DFT results

Q: What does HSE06 give for BaLaTe2 [R-3m, #166] (remark: without LO-TO splitting)?
A: The highest Γ-point phonon frequency is 138 cm^-1.

Q: What does PBEsol give for Pt2NiAl3 [R3m, #160] (+1% biaxial strain in the (11-20) plane, other dimensions held) (remark: without LO-TO splitting)?
A: The highest Γ-point phonon frequency is 315 cm^-1.

Task: estimate the BLYP+D4 result for Be2Hg2STe3 [Pmm2, #25] (remark: without LO-TO splitting).
Answer: highest Γ-point phonon frequency 486 cm^-1

Task: estimate the PET-OMat-S (machine-learned potential) result for FeB [Cmcm, #63] (remark: without LO-TO splitting).
Answer: highest Γ-point phonon frequency 736 cm^-1

Task: estimate the PBEsol result for Ga4NAs2Sb [I-42m, #121] (remark: without LO-TO splitting).
Answer: highest Γ-point phonon frequency 522 cm^-1

Q: What does PBEsol give for CaYC4 [Cmmm] (+3% uniaxial strain along [001], other dimensions held) (remark: without LO-TO splitting)?
A: The highest Γ-point phonon frequency is 1776 cm^-1.

Task: estimate the r2SCAN result for CsKAuBi [Ama2, #40] (remark: without LO-TO splitting).
Answer: highest Γ-point phonon frequency 147 cm^-1

Task: estimate the r2SCAN result for CsRbAg2Te2 [P-3m1, #164] (remark: without LO-TO splitting).
Answer: highest Γ-point phonon frequency 128 cm^-1

Q: What does r2SCAN give for CoAgTe4 [P2/m, #10] (at 1.5 GPa) (remark: without LO-TO splitting)?
A: The highest Γ-point phonon frequency is 242 cm^-1.

Task: estimate the r2SCAN result for Mg3Nb2O8 [R-3m] (remark: without LO-TO splitting).
Answer: highest Γ-point phonon frequency 864 cm^-1

Task: estimate the PBEsol result for CaNiGa6 [P4/mmm, #123] (remark: without LO-TO splitting).
Answer: highest Γ-point phonon frequency 266 cm^-1

Task: estimate the HSE06 result for Na2PbSnCl6 [R3, #146] (remark: without LO-TO splitting).
Answer: highest Γ-point phonon frequency 236 cm^-1

Q: What does PBEsol give for KAgSnCl6 [P312, #149] (remark: without LO-TO splitting)?
A: The highest Γ-point phonon frequency is 288 cm^-1.

Task: estimate the optB86b-vdW+U result for BeMn2O8 [P-3m1, #164] (remark: without LO-TO splitting).
Answer: highest Γ-point phonon frequency 1014 cm^-1

Q: What does r2SCAN give for normal spinel MgAl2O4 (remark: without LO-TO splitting)?
A: The highest Γ-point phonon frequency is 776 cm^-1.
When it is measured, the highest zone-centre phonon is 768 cm⁻¹ (cubic spinel, single crystal, confocal Raman).

Q: What does PBEsol give for VMoIrCu [Pmmm, #47] (remark: without LO-TO splitting)?
A: The highest Γ-point phonon frequency is 271 cm^-1.

Task: estimate the Stillinger-Weber (force field) result for HgZnTe2 [I-42d, #122] (at 4.5 GPa) (remark: without LO-TO splitting).
Answer: highest Γ-point phonon frequency 284 cm^-1

Q: What does LDA give for BaCu2O3 [Cmmm, #65] (remark: without LO-TO splitting)?
A: The highest Γ-point phonon frequency is 638 cm^-1.

Q: What does rVV10 give for VMo2S5Se [P3m1, #156] (remark: without LO-TO splitting)?
A: The highest Γ-point phonon frequency is 437 cm^-1.

Task: estimate the LDA result for β-Sn [I4_1/amd, #141] (+1% uniaxial strain along [001]) (remark: without LO-TO splitting).
Answer: highest Γ-point phonon frequency 130 cm^-1
In experiments on Sn (β-Sn, I41/amd), the highest zone-centre phonon is 126.6 cm⁻¹ (Γ5 mode, zero-pressure value of fit to pressure data, Raman spectroscopy).

Task: estimate the HSE06 result for Nb2MoZn [P4/mmm, #123] (-0.75% uniaxial strain along [110]) (remark: without LO-TO splitting).
Answer: highest Γ-point phonon frequency 259 cm^-1

Task: estimate the r2SCAN result for Ca4PtPd [C2/m, #12] (remark: without LO-TO splitting).
Answer: highest Γ-point phonon frequency 196 cm^-1

Q: What does vdW-DF-C09 give for GaSBr [C2/m, #12] (remark: without LO-TO splitting)?
A: The highest Γ-point phonon frequency is 357 cm^-1.

Task: estimate the r2SCAN result for NbPd [Pmma] (remark: without LO-TO splitting).
Answer: highest Γ-point phonon frequency 213 cm^-1